(11-20)-oriented TiTaCAl surface in R3m, 4.6-Å-thick slab by DFT-PBE → surface energy σ 2.47 J/m^2
ordered Mg0.25Zn0.75S in P-43m by DFT (LDA) → E_f -1.05 eV/atom
ordered GeS0.5Te0.5 in Cm, B-on-Ge substitution (B_Ge) (site 1 of 2), 1 out of 18 by DFT-PBE → calculated widest gap in the density of states around E_F 0.421 eV, calculated occupied-unoccupied gap 0.000 eV
Ca2Mg3Si in R-3m by DFT-PBE → a-axis length 5.934 Å, lattice constant c 14.71 Å
TaWS4, freestanding sheet by DFT-PBE → E_vac − E_F 5.83 eV
LaYO3 in P3m1, N-on-O substitution (N_O) (site 7 of 9), 11.1% N doping by DFT-PBE (remark: doubtful: the moment doesn't fit the electron count, so bands are partly filled on this k-mesh) → net spin magnetic moment per cell 0.510 Bohr magnetons, largest single-site spin moment (m_max) 0.259 Bohr magnetons
ZnO, (10-10)-oriented slab, thickness t ≈ 11 Å by PBE0@PBE → conduction band minimum below the vacuum level 4.55 eV
(1 1 0)-oriented B3 AlP surface, 7.7-Å-thick slab by DFT-HSE06 → calculated minimum direct band gap 2.540 eV; vs experiment: bulk AlP (F-43m): smallest direct gap = 3.6 eV (298 K)
(0001)-oriented hcp Ag surface in P63/mmc, 9.5-Å-thick slab by DFT (LDA) → surface energy σ 1.14 J/m^2; vs experiment: Ag (Fm-3m): mean surface energy = 1.13 J/m² (solid-vapor interface)
ZB InP by DFT-PBEsol → n_e − n_o 0.000
C in R-3m, freestanding sheet, 3-layer by LAK (remark: doubtful) → E_vac − E_F 4.27 eV; vs experiment: C (graphene, P63/mmc): work function = 4.6 eV (monolayer)
(11-20)-oriented NaMoO2 surface in R-3m, 7.1-Å-thick slab by DFT-PBEsol → E_vac − E_F 2.48 eV